DFT results

ordered Sn0.25Si1.75GeC (space group P3m1), ε_biax = -0.8% in the (0001) plane
functional: PBEsol
density of states within about 0.4 eV of the Fermi energy: 0.164 states/eV per atom
ΔE vs. the undeformed cell: 1.208 meV/atom
average of the two in-plane principal stresses (tension taken as positive): -1.338 GPa

Ti5HfN6 (space group P-6m2)
functional: LDA (VWN)
density of states within about 0.4 eV of the Fermi energy: 0.358 states/eV per atom

CrTi2N3 (space group C2/m)
functional: PBEsol
density of states within about 0.4 eV of the Fermi energy: 0.460 states/eV per atom
spin polarization near the Fermi level: -7.56 %
largest atomic spin magnetic moment: 1.502 Bohr magnetons

tetracobalt nitride (space group Pm-3m), FM spin arrangement
functional: PBEsol
density of states within about 0.4 eV of the Fermi energy: 1.217 states/eV per atom
spin polarization near the Fermi level: -68.97 %
largest atomic spin magnetic moment: 1.899 Bohr magnetons
experiment: Co4N (Pm-3m): ordered moment = 1.43 μB (film, for Co, 300 K, XMCD)

In2B4N5P (space group P3m1)
functional: LDA
density of states within about 0.4 eV of the Fermi energy: 0.322 states/eV per atom

MnAl (space group P4/mmm)
functional: PBEsol
remark: not the ground state
density of states within about 0.4 eV of the Fermi energy: 1.392 states/eV per atom
largest atomic spin magnetic moment: 1.559 Bohr magnetons
experiment: MnAl (τ, P4/mmm): ordered moment = 1.94 μB (for Mn)

simple cubic tin
functional: LDA
density of states within about 0.4 eV of the Fermi energy: 0.568 states/eV per atom

NbHf3O8 (space group C222)
functional: PBEsol
density of states within about 0.4 eV of the Fermi energy: 0.328 states/eV per atom

Nb3WSe7Te (space group P3m1), ε_biax = +0.75% in the (0001) plane
functional: vdW-DF2
remark: doubtful
density of states within about 0.4 eV of the Fermi energy: 0.594 states/eV per atom

L12 ZnPt3 (space group Pm-3m)
functional: AM05
density of states within about 0.4 eV of the Fermi energy: 0.803 states/eV per atom

nisbite (nickel diantimonide)
functional: r²SCAN
density of states within about 0.4 eV of the Fermi energy: 0.398 states/eV per atom

Cr5TaN6 (space group Cm), without spin polarization
functional: PBE
density of states within about 0.4 eV of the Fermi energy: 0.679 states/eV per atom
E − E(FM start): 4.48 meV per Cr atom

Pd3Al2 (space group Fmmm)
functional: rVV10
density of states within about 0.4 eV of the Fermi energy: 0.340 states/eV per atom

TiHf5N6 (space group P4/mmm)
functional: rVV10
density of states within about 0.4 eV of the Fermi energy: 0.336 states/eV per atom

Nb2TaC3 (space group P2/m), keeping the TaNb2N3 lattice
functional: PBEsol
density of states within about 0.4 eV of the Fermi energy: 0.326 states/eV per atom

GeV7C7Sn (space group P3m1)
functional: r²SCAN
density of states within about 0.4 eV of the Fermi energy: 0.646 states/eV per atom

Ni3CoSi2 (space group P2_1/m)
functional: LDA
density of states within about 0.4 eV of the Fermi energy: 0.489 states/eV per atom

CrPdOSe (space group Pm)
functional: LDA
density of states within about 0.4 eV of the Fermi energy: 0.664 states/eV per atom
largest atomic spin magnetic moment: 1.945 Bohr magnetons

Na2PF (space group P3)
functional: AM05
density of states within about 0.4 eV of the Fermi energy: 0.392 states/eV per atom

WNbO5 (space group Amm2)
functional: PBE
remark: doubtful
density of states within about 0.4 eV of the Fermi energy: 0.357 states/eV per atom

PtFe3 (space group P-4m2)
functional: PBEsol
density of states within about 0.4 eV of the Fermi energy: 1.285 states/eV per atom
largest atomic spin magnetic moment: 2.317 Bohr magnetons
experiment: PtFe3 (ordered fcc, Pm-3m): ordered moment = 2.7 μB (for Fe)

ordered Ta0.25Nb0.75O2 (space group Cmmm), ε_biax = +2% in the (001) plane
functional: PBEsol
density of states within about 0.4 eV of the Fermi energy: 0.435 states/eV per atom
average of the two in-plane principal stresses (tension taken as positive): 8.445 GPa

Ga2TaNbN4 (space group P3m1), P3m1 order with 10% unlike pairs
functional: LAK
density of states within about 0.4 eV of the Fermi energy: 0.151 states/eV per atom

SnWS3Te (space group P2_1/m)
functional: r2SCAN+rVV10
density of states within about 0.4 eV of the Fermi energy: 0.286 states/eV per atom

CuSn5O6 (space group Pmm2)
functional: optB88-vdW
density of states within about 0.4 eV of the Fermi energy: 0.176 states/eV per atom

NiAs-type CrSb (space group P63/mmc), spins ferromagnetic
functional: PBE
density of states within about 0.4 eV of the Fermi energy: 0.573 states/eV per atom
spin polarization near the Fermi level: 33.69 %
largest atomic spin magnetic moment: 2.655 Bohr magnetons
experiment: CrSb (NiAs type, P63/mmc): ordered moment = 2.8 μB (for Cr, neutron diffraction)

ordered Ta0.5Nb0.5WSe4 (space group P-6m2), uniaxial strain ε = -1% along [11-20]
functional: PBE+D3(BJ)
density of states within about 0.4 eV of the Fermi energy: 0.378 states/eV per atom
ΔE vs. the undeformed cell: 1.146 meV/atom
uniaxial stress σ (positive in tension): -1.679 GPa

Ga8FeLu2 (space group P4/mmm)
functional: PW91
density of states within about 0.4 eV of the Fermi energy: 0.413 states/eV per atom

VZrSi4 (space group P2/c), keeping the ZrTiSi4 lattice
functional: AM05
density of states within about 0.4 eV of the Fermi energy: 0.397 states/eV per atom

Ir6TiBaSi4 (space group P6/mmm)
functional: LDA
remark: doubtful
density of states within about 0.4 eV of the Fermi energy: 0.534 states/eV per atom

VTiO4 (space group I4_1md)
functional: revPBE
density of states within about 0.4 eV of the Fermi energy: 0.298 states/eV per atom
spin polarization near the Fermi level: 94.23 %
largest atomic spin magnetic moment: 0.970 Bohr magnetons

Al6NP3Sb2 (space group P3m1), pressurized to 3 GPa
functional: SCAN
density of states within about 0.4 eV of the Fermi energy: 0.088 states/eV per atom